Simulation summary

1. BaSrRu2O6 (space group Imm2), +1% biaxial strain in the (001) plane: GGA-PBE maximum first-shell bond length around barium 3.005 Å, out-of-plane strain normal to (001) -0.825 %
2. Mo₂W (space group No. 164), under biaxial strain of +3.6% in the (0001) plane: r²SCAN (remark: without LO-TO splitting) highest phonon wavenumber at q = 0 (without LO–TO splitting) 211 1/cm
3. PbCuLa (space group No. 194): GGA-PBEsol (remark: doubtful) density of states within about 0.2 eV of the Fermi energy 0.288 states/eV per atom
4. Al₄SbAs₃ (space group No. 215), under biaxial strain of +1.5% in the (001) plane: GGA-PBEsol strain energy 3.354 meV atom⁻¹, half-trace of the in-plane stress tensor (compression negative) 1.427 GPa
5. SnCs₂Br₆ (space group No. 225): GGA-PBE frequency of the lowest Γ-point optical mode (negative values denote imaginary frequencies) 20.39 1/cm
6. Ni3Pb2S2 (space group R-3m), +3% biaxial strain in the (0001) plane: GGA-PBEsol volume per atom 17.8 Å^3/atom; vs expt.: unstrained Ni3Pb2S2 (R-3m): volume = 17.51 Å³/atom (diffraction)
7. rock-salt NaBr (space group Fm-3m): GGA-PBEsol (remark: without LO-TO splitting) highest phonon wavenumber at q = 0 (without LO–TO splitting) 137 1/cm; vs expt.: NaBr (Fm-3m): highest zone-centre phonon = 135 cm⁻¹ (film, far-infrared transmission)
8. Ge2Ga2Se5 (space group P-3m1), at 2 GPa: rev-vdW-DF2 volume per atom 21.3 Å^3/atom
9. Zn2Al3InSe8 (space group C2): mBJ me* 0.27 m_e
10. NbTi₃ (space group No. 38): PET-OMAD-S (machine-learned potential) formation energy 0.04 eV/atom
11. Co₄NdSrO₇ (space group No. 5): PBE+U formation energy -2.04 eV/atom
12. AlSc₄Y₂N₇ (space group No. 160): PET-OMat-S (machine-learned potential) frequency of the lowest Γ-point optical mode (negative values denote imaginary frequencies) 75.77 1/cm
13. MoReS₂Se₂ (space group No. 156): rev-vdW-DF2 volume per atom 18.8 Å^3/atom
14. ZnCuCl₄ (space group No. 115): PBE+D3 magnetic moment 0.17 μB/atom
15. MoWO₆ (space group No. 90): r²SCAN formation energy -2.18 eV/atom
16. Mg3SeTe2 (space group Imm2): GGA-PBEsol length of lattice vector a 4.441 Å, cell parameter along the b axis 13.32 Å, unit-cell parameter c 6.245 Å, ρ 3.660 g/cm^3, average nearest-neighbor distance 2.648 Å, shortest Mg–neighbor distance in the first coordination shell 2.577 Å
17. CdMn2O3 (space group C2/m), no spin: rSCAN density of states within about 0.4 eV of the Fermi energy 1.035 states/eV per atom
18. BiInO2Te (space group I4mm): GGA-PBE formation energy -0.87 eV/atom
19. VTiHf₂O₈ (space group No. 12): GGA-PBEsol shortest O–neighbor distance in the first coordination shell 1.904 Å, maximum first-shell bond length around oxygen 2.076 Å
20. Al₂MgCGe (space group No. 156): PET-OMat-S (machine-learned potential) (remark: without LO-TO splitting) highest phonon wavenumber at q = 0 (without LO–TO splitting) 495 1/cm
21. A15 V₃Si, under biaxial strain of +3% in the (001) plane: DFT-LDA density of states within about 0.2 eV of the Fermi energy 1.235 states/eV per atom, strain energy 18.34 meV atom⁻¹, half-trace of the in-plane stress tensor (compression negative) 9.429 GPa
22. MgS (space group F-43m): GW (G0W0 from PBE) calculated lowest direct band-gap energy E_dir 5.138 eV
23. InSbNi₂O₆ (space group No. 146): GGA-PBE magnetic moment 0.01 μB/atom
24. HfCs₂PCl (space group No. 187): r²SCAN ρ 4.236 g/cm^3, average nearest-neighbor distance 3.070 Å, length of lattice vector a 4.414 Å, unit-cell parameter c 11.87 Å, ⟨dNN⟩ (Hf site, 3-fold coordination) 2.548 Å